Simulation summary

Task: estimate the SevenNet-0 (machine-learned potential) result for Ti₈Co₃Cu₅ (space group P4mm).
Answer: cell volume per atom 14.1 Å^3/atom

Task: estimate the DFT-r2SCAN result for LaInOSe₂ (space group Aem2).
Answer: cell volume per atom 23.2 Å^3/atom

Task: estimate the MACE-MPA-0 (machine-learned potential) result for Ti₂Co₃NiSiGe₃ (space group P1) (-1% uniaxial strain along [100]).
Answer: cell volume per atom 13.8 Å^3/atom

Task: estimate the DFT-PBEsol result for Hf5Ga2C3 (space group R-3m) (-1.6% biaxial strain in the (10-10) plane).
Answer: cell volume per atom 14.8 Å^3/atom

Task: estimate the DFT-HSE06 result for MgZr₄N₅ (space group Immm).
Answer: cell volume per atom 11.6 Å^3/atom

Q: What does DFT-r2SCAN give for Ta₁₅Ru (space group Pm3̄m)?
A: The cell volume per atom is 17.8 Å^3/atom.

Task: estimate the DFT-r2SCAN result for Sr₂SbI (space group R3̄m).
Answer: cell volume per atom 40.3 Å^3/atom

Task: estimate the DFT-PBEsol result for A15 Nb₃Au (-2.4% biaxial strain in the (001) plane).
Answer: cell volume per atom 16.8 Å^3/atom
In the lab, unstrained Nb3Au (Pm-3n) shows a volume of 17.73 Å³/atom (diffraction).